{"formula": "Ga2CS (11-20) surface", "sg": "No. 160", "case": "3.5 Å slab", "xc": "HSE06@PBE", "electron affinity [eV]": 3.63}
{"formula": "ZnSnN2 (zinc tin nitride)", "sg": "No. 160", "case": "(11-20) face, 5.1 Å slab", "xc": "DFT (PBE)", "electron affinity [eV]": 4.99}
{"formula": "gallium aluminum sulfide (GaAlS3)", "sg": "No. 12", "case": "(100) face, 15.1 Å slab", "xc": "RPBE", "electron affinity [eV]": 4.43}
{"formula": "cesium selenide (Cs2Se3)", "sg": "No. 36", "case": "(100) face, 8.1 Å slab", "xc": "PBE0@PBE", "electron affinity [eV]": 2.67}
{"formula": "ilmenite-type sodium niobium oxide (10-11) surface", "sg": "No. 148", "case": "17.9 Å slab", "xc": "WC", "electron affinity [eV]": 2.57}
{"formula": "AlInNSb (11-20) surface", "sg": "No. 156", "case": "3.9 Å slab", "xc": "DFT (PBEsol)", "electron affinity [eV]": 3.64}
{"formula": "ordered Sc0.5Ga0.5N (11-20) surface", "sg": "No. 156", "case": "5.1 Å slab", "xc": "DFT (PBEsol)", "electron affinity [eV]": 2.69}
{"formula": "BiSbSeTe2", "sg": "No. 160", "case": "nanosheet, 1L", "xc": "HSE06@PBE", "remark": "doubtful", "electron affinity [eV]": 4.13}
{"formula": "ordered Ga0.5Al0.5N (11-20) surface", "sg": "No. 156", "case": "7.9 Å slab", "xc": "HSE06@PBE", "electron affinity [eV]": 3.15}
{"formula": "PbSnO2", "sg": "R3m", "case": "(11-20) surface, 3.8 Å film", "xc": "DFT (PBEsol)", "electron affinity [eV]": 2.52}
{"formula": "PbSbAsO6 (11-20) surface", "sg": "No. 149", "case": "10.4 Å slab", "xc": "DFT (PBE)", "electron affinity [eV]": 4.75}
{"formula": "BiSbSe3", "sg": "No. 160", "case": "nanosheet, 2-layer slab", "xc": "PBEsol+D3(BJ)", "electron affinity [eV]": 4.87}
{"formula": "4H-SnS2", "sg": "P63mc", "case": "sheet, 2 layers", "xc": "HSE06@PBE", "electron affinity [eV]": 5.05, "observed": "SnS2 (P-3m1): electron affinity 4.16 eV (single crystal, 300 K, slight surface contamination, possible band bending, XPS and IPES)"}
{"formula": "cubic double perovskite MoCaBa2O6 (110) surface", "case": "9.0 Å slab", "xc": "DFT (PBE)", "electron affinity [eV]": 3.22}
{"formula": "ordered Si0.5Ge0.5 (010) surface", "sg": "No. 8", "case": "slab thickness 3.9 Å, H-passivated", "xc": "PBE0@PBE", "electron affinity [eV]": 2.29}
{"formula": "InGa5P6", "sg": "Cm", "case": "(010) surface, 11.7 Å film", "xc": "r2SCAN meta-GGA", "electron affinity [eV]": 4.28}
{"formula": "CsKS", "sg": "F-43m", "case": "(110) surface, 13.7 Å film", "xc": "DFT (PBEsol)", "electron affinity [eV]": 1.49}
{"formula": "cubic gallium(III) nitride (110) surface", "case": "11.2 Å slab", "xc": "DFT (PBEsol)", "electron affinity [eV]": 4.37, "observed": "GaN (P63mc): electron affinity 4.11 eV (n-type)"}
{"formula": "zinc-blende AlP", "sg": "F-43m", "case": "(110) surface, 7.8 Å film", "xc": "r2SCAN meta-GGA", "electron affinity [eV]": 4.21}
{"formula": "ordered GeSe0.5S0.5", "case": "nanosheet", "xc": "HSE06@PBE", "electron affinity [eV]": 3.12}
{"formula": "rocksalt calcium selenide (110) surface", "sg": "No. 225", "case": "10.4 Å slab", "xc": "DFT (PBEsol)", "electron affinity [eV]": 2.65, "observed": "CaSe (Fm-3m): electron affinity 2.32 eV (temperature dependence of conductivity and thermionic emission)"}
{"formula": "ordered GeTe0.5Se0.5", "sg": "No. 26", "case": "nanosheet, 3-layer slab", "xc": "rev-vdW-DF2", "remark": "doubtful", "electron affinity [eV]": 3.83}
{"formula": "ordered Hg0.5Cd0.5S0.5Te0.5 (11-20) surface", "sg": "No. 160", "case": "8.9 Å slab", "xc": "DFT (PBE)", "electron affinity [eV]": 4.31}
{"formula": "CuSrBaO2Br (11-20) surface", "sg": "No. 160", "case": "4.1 Å slab", "xc": "DFT (PBE)", "electron affinity [eV]": 1.58}
{"formula": "molybdenum thallium telluride (Mo3TlTe3)", "sg": "No. 176", "case": "(0001) face, 9.1 Å slab", "xc": "DFT (PBE)", "electron affinity [eV]": 4.30}
{"formula": "Pb3SeTe2 (110) surface", "sg": "No. 139", "case": "9.5 Å slab", "xc": "DFT (PBEsol)", "electron affinity [eV]": 3.86}
{"formula": "Ge (germanium)", "sg": "No. 206", "case": "(110) face, slab thickness 7.4 Å, H-passivated", "xc": "DFT (PBEsol)", "electron affinity [eV]": 3.86}
{"formula": "AlAs", "case": "(110) film, about 14 Å thick, with P for the outermost As", "xc": "DFT (PBEsol)", "electron affinity [eV]": 4.69}
{"formula": "ordered Na2S0.5Se0.5 (101) surface", "sg": "No. 123", "case": "3.8 Å slab", "xc": "LAK", "electron affinity [eV]": 1.59}
{"formula": "ordered GaP0.25As0.75 (010) surface", "sg": "No. 8", "case": "8.0 Å slab", "xc": "DFT (PBE)", "electron affinity [eV]": 3.93}
{"formula": "3R-MoS2", "sg": "R3m", "case": "sheet, 3 layers", "xc": "rev-vdW-DF2", "remark": "doubtful", "electron affinity [eV]": 4.39, "observed": "MoS2 (P63/mmc): electron affinity 4 eV"}
{"formula": "CdPbSSe (10-10) surface", "sg": "No. 186", "case": "10.7 Å slab", "xc": "HSE06@PBE", "electron affinity [eV]": 3.62}